Simulation summary

SnSe, freestanding sheet / DFT-PBEsol (remark: without LO-TO splitting) / highest optical phonon frequency at Γ: 199 cm^-1
FeAl (space group Pm-3m), -1% biaxial strain in the (110) plane / DFT-PBEsol / volume per atom: 11.3 Å^3/atom; vs experiment: unstrained FeAl (Pm-3m): volume 12.32 Å³/atom (diffraction)
Sr2HfSnO6 (space group P4/m, tetragonal) / DFT-PBEsol / hole effective mass (harmonic mean over directions): 1.105 mₑ
In4Se3S (space group P3m1, trigonal), +2% biaxial strain in (0001), no Poisson relaxation / MACE-MPA-0+D3(BJ) (machine-learned potential) / ΔE vs. the undeformed cell: 6.678 meV per atom / ⟨σ_∥⟩ (tension positive): 1.730 GPa
Zn3SeTe2 (space group P3m1, trigonal) / Stillinger-Weber (force field) / second-order elastic constant C44: 25.23 GPa
ZnHgSeTe (space group Pmm2, orthorhombic) / SevenNet-0 (machine-learned potential) (remark: without LO-TO splitting) / highest optical phonon frequency at Γ: 157 cm^-1
Ga3InN4 (space group P-43m) / HSE06@PBE / theoretical bandgap: 2.13 eV; vs experiment: Ga3InN4 (alloy, P63mc): band gap 2.55 eV (film, 105 nm, 295 K, optical transmission)
GeO, sheet / DFT-PBE / CBM depth below vacuum: 3.37 eV
Rh5B4 (space group P63/mmc), at 15 GPa / DFT (r2SCAN) / volume per atom: 10.3 Å^3/atom; vs experiment: Rh5B4 (P63/mmc) at ambient pressure: volume 10.72 Å³/atom (diffraction)
Ag4PdCoSn2 (space group Pm) / DFT-PBE (remark: doubtful: it relaxed to a cell whose proportions differ from the given one's by over 8%) / net magnetization: 0.20 μB/atom
Ba4Zr3SnO12 (space group P4/mmm), -2% biaxial strain in the (001) plane / vdW-DF-cx / hole effective mass (harmonic mean over directions): 1.576 mₑ
Cs2LiAsBr6 (space group P4/mmm, tetragonal) / SevenNet-0 (machine-learned potential) (remark: without LO-TO splitting) / highest optical phonon frequency at Γ: 188 cm^-1
VMn5Co4 (space group P4/mmm) / revPBE (remark: doubtful: it includes the strain energy of another functional's geometry) / formation energy: -0.04 eV/atom
CoCu (space group R-3m) / DFT-PBEsol / net magnetization: 0.78 μB/atom
CsKFe4As4 (space group Cmmm, orthorhombic), ε_[100] = -2.25%, uniaxial / RPBE / net magnetization: 0.35 μB/atom
HfCoIr2Si4 (space group Pm, monoclinic), +1.5% equibiaxial strain in (001) / DFT-PBEsol / length of lattice vector a: 5.573 angstrom / lattice constant b: 3.727 angstrom / c lattice constant: 5.666 angstrom / crystallographic density D_x: 10.57 g cm⁻³ / average nearest-neighbor distance ⟨d_NN⟩: 2.364 angstrom / shortest Co–neighbor distance in the first coordination shell: 2.230 angstrom
Sc2GaAl3N6 (space group Cm, monoclinic) / DFT-PBEsol (remark: doubtful) / hole effective mass (harmonic mean over directions): 2.599 mₑ
Cd3Zn5S8 (space group P3m1, trigonal) / DFT (LDA) (remark: doubtful: it includes the strain energy of another functional's geometry) / formation energy: -0.78 eV/atom
BaMg3Al2Nb2O12 (space group I4mm, tetragonal) / SevenNet-l3i5 (machine-learned potential) / volume per atom: 13.7 Å^3/atom
HfZr2SnS8 (space group I-4, tetragonal) / PET-MAD-S 1.6 (machine-learned potential) / volume per atom: 21.0 Å^3/atom
TiZr2NbSi4 (space group Pmmm, orthorhombic) / DFT (LDA) / theoretical bandgap: 0.00 eV
MgZn3O4 (space group P3m1, trigonal), ε_[0001] = -1%, uniaxial / rigid-ion Morse (force field) / volume per atom: 11.7 Å^3/atom
PtSSe (space group P3m1, trigonal), P3m1 configuration, 25% heteroatomic pairs / PBE+D3(BJ) / length of lattice vector a: 3.675 angstrom / c lattice constant: 18.97 angstrom / crystallographic density D_x: 9.166 g cm⁻³ / average nearest-neighbor distance ⟨d_NN⟩: 2.456 angstrom
AlIn (space group P4/mmm), +4.5% uniaxial strain along [001], other dimensions held / PET-OMat-S (machine-learned potential) (remark: doubtful: it relaxed to a cell whose proportions differ from the given one's by over 8%) / ΔE vs. the undeformed cell: 6.625 meV per atom / applied uniaxial stress (σ > 0 for tension): 2.033 GPa